When ScInAlN3 (P-3m1) is calculated with HSE06, the theoretical maximum bandgap in the neighbourhood of the Fermi energy is 2.873 eV and the theoretical energy of the lowest unoccupied state relative to the highest occupied state is 2.873 eV.
When monoclinic Mg4Na4Sb3P (Cm, monoclinic) is calculated with MACE-MPA-0 (machine-learned potential), the bulk modulus is 26 GPa.
When the (100) surface of ZrO2 (P42/nmc) (7.2 Å film) is calculated with HSE03 (remark: doubtful: the cells may differ in a second way, such as a distortion that only some of them made, so their differences needn't come from the stated change), the theoretical Eg is 4.85 eV. Measurements on bulk ZrO2 (tetragonal, P42/nmc) find a band gap of 5.8 eV.
We ran SevenNet-l3i5 (machine-learned potential) on tetragonal In2Co5TiN2 (I4/mmm, tetragonal) and found that its transverse wave speed cT in a polycrystalline solid is 2.563 km s⁻¹ and its Debye temperature ΘD from the average sound velocity is 377.2 K.
When trigonal HfSTe (P3m1, trigonal) is calculated with PET-OMAD-S (machine-learned potential) (remark: doubtful: it includes the strain energy of another functional's geometry), the heat of formation is -1.21 eV per atom.
We ran r2SCAN+rVV10 on a free-standing 2D crystal of 2H-WSSe (1-layer-thick film) (remark: doubtful) and found that its CBM depth below vacuum is 3.46 eV.
When the (010) surface plane of orthorhombic ordered Hf0.5Ti0.5O2 (P21212, orthorhombic) (10.2 Å thick layer) is calculated with revPBE, the CBM depth below vacuum is 3.54 eV.
When substitutional tungsten (W_{Mo}) in bcc molybdenum (doped with 6.25% tungsten) is calculated with PBEsol, the DOS within ~0.4 eV of EF is 0.604 states/eV per atom.
We ran PBEsol on WC-type NbN (P-6m2) and found that its DOS within ~0.2 eV of EF is 0.119 states/eV per atom.
When the (001) surface of monoclinic HfO2 (P21/c) (13.1 Å film) is calculated with r2SCAN+D3(BJ), the VBM depth below vacuum is 7.37 eV.
When the (001) surface plane of α-cristobalite germania (P41212, tetragonal) (7.3 Å thick layer) is calculated with HSE06@PBE, the CBM depth below vacuum is 5.62 eV.
When a free-standing 2D crystal of monoclinic ordered WS1.5Se0.5 (Pm, monoclinic) (2 ML) is calculated with vdW-DF-cx (remark: doubtful), the VBM depth below vacuum is 5.74 eV.
When a neutral indium monovacancy (V_{In}) in trigonal InBPAs (P3m1, trigonal) (vs. pure elements, 36 atoms/cell) is calculated with PBEsol, the energy of formation is 0.44 eV.
When a neutral Ga-on-Cu antisite in LaCuGa3 (I4mm) (25-atom cell) is calculated with r2SCAN, the DOS within ~0.4 eV of EF is 0.281 states/eV per atom.
We ran r2SCAN on the (11-20) surface plane of trigonal Al2CS (P3m1, trigonal) (6.9 Å thick layer) and found that its CBM depth below vacuum is 3.15 eV.
When the (001) surface plane of orthorhombic SnAg2BaS4 (I222, orthorhombic) (12.5 Å thick layer) is calculated with SevenNet-l3i5 (machine-learned potential), the surface energy γ is 0.17 J m⁻².
When the neutral lithium interstitial (Li_{i}) in trigonal ZnCd5S3Se3 (P3m1, trigonal) (vs. pure elements, 48 atoms/cell) is calculated with r2SCAN, the energy of formation is -0.18 eV.
We ran LDA on the (110) surface of ZrSiO4 (I41/amd) (9.3 Å film) and found that its ⟨dNN⟩ is 1.713 Å, its distance between the top and bottom atomic planes of the slab is 8.794 Å and its shortest nearest-neighbor distance is 1.622 Å.
When rhombohedral ordered Sn0.125Ge0.875 (R3m, rhombohedral) is calculated with LDA, the DOS within ~0.4 eV of EF is 0.065 states/eV per atom.
When the (11-20) surface plane of rhombohedral MoRu (R-3m, rhombohedral) (8.3 Å thick layer) is calculated with PBE, the surface energy γ is 2.46 J m⁻².
We ran PBEsol on a neutral O interstitial in Ge3Si2C (P3m1) (24-atom cell) and found that its DOS within ~0.4 eV of EF is 0.118 states/eV per atom.
We ran HSE06 on the (11-20) surface of TiSiC2 (P63mc) (8.1 Å film) and found that its theoretical Eg is 1.40 eV.
When tetragonal Fe2CaP2 (I4/mmm, tetragonal) is calculated with PBEsol, the mean atomic volume is 13.8 Å³ per atom. Experimentally, Fe2CaP2 (I4/mmm) has a volume of 14.84 Å³/atom (diffraction).
We ran PBEsol on a neutral selenium monovacancy (V_{Se}) (site 2 of 2) in monoclinic ordered SnS1.25Se0.75 (Cm, monoclinic) (supercell of 24 atoms) (remark: doubtful) and found that its net μ_spin per cell is 0.115 Bohr magnetons and its highest spin magnetic moment among all atomic sites is 0.020 Bohr magnetons.